Computed values

When hexagonal WNBr (P6̄m2) is calculated with DFT (LDA), the V/N is 14.0 Å^3/atom. We ran RPBE on MnTe (Fm-3m) (+0.5% biaxial strain in the (111) plane) (remark: not the ground state) and found that its V/N is 25.6 Å^3/atom. Experiment gives unstrained MnTe (P63/mmc) a volume of 25.25 Å³/atom (diffraction). We ran DFT (r2SCAN) on Mg2In2O5 (P63/mmc) (+1% biaxial strain in the (11-20) plane) and found that its V/N is 13.1 Å^3/atom. We ran GFN1-xTB (tight binding) on orthorhombic AlB₆N₇ (Fmm2) (at a pressure of 1 GPa) and found that its V/N is 9.6 Å^3/atom. We ran DFT (r2SCAN) on monoclinic HfVNb₂N₄ (P2/m) (-1.6% (100) biaxial strain) and found that its V/N is 10.5 Å^3/atom. When CuPt-ordered Ga2AsSb (R3m) (-0.75% biaxial strain in the (0001) plane) is calculated with PET-OMat-S (machine-learned potential), the V/N is 26.6 Å^3/atom. We ran DFT (PBEsol) on orthorhombic VNbS₄ (Cmmm) and found that its V/N is 18.2 Å^3/atom. When tetragonal SnSi₃ (P4̄m2) (+2.25% axial strain in the [110] direction) is calculated with GFN1-xTB (tight binding), the V/N is 24.3 Å^3/atom. When cubic Fe₄P (Pm3̄m) is calculated with DFT (LDA), the V/N is 12.8 Å^3/atom. We ran PET-MAD-S 1.6 (machine-learned potential) on tetragonal AgCuS (P4/nmm) (+2.4% (100) biaxial strain) and found that its V/N is 16.3 Å^3/atom. As measured, unstrained AgCuS (Pmc21) has a volume of 17.63 Å³/atom (120 K, diffraction). When hexagonal TaPbSe₂ (P6̄m2) (-2% axial strain in the [112̄0] direction) is calculated with PET-MAD-S 1.6 (machine-learned potential), the V/N is 24.5 Å^3/atom. Measurements on unstrained TaPbSe2 (P-6m2) find a volume of 23.96 Å³/atom (diffraction). We ran PET-OMAD-S (machine-learned potential) on hexagonal SrAu₅ (P6/mmm) and found that its V/N is 20.6 Å^3/atom. In the lab, SrAu5 (P6/mmm) shows a volume of 21.10 Å³/atom (diffraction). When orthorhombic Al₃P₂As (Pmm2) is calculated with GFN1-xTB (tight binding), the V/N is 21.4 Å^3/atom. We ran DFT (PBE) on hexagonal WSi (P6̄m2) and found that its V/N is 15.1 Å^3/atom. We ran PET-MAD-S 1.6 (machine-learned potential) on CsCl-type CaTl (Pm-3m) and found that its V/N is 28.6 Å^3/atom. Experimentally, it has a volume of 28.47 Å³/atom (diffraction). We ran PBE+D4 on rhombohedral InGaN₂ (R3̄m) (at a pressure of 16 GPa) and found that its V/N is 10.3 Å^3/atom.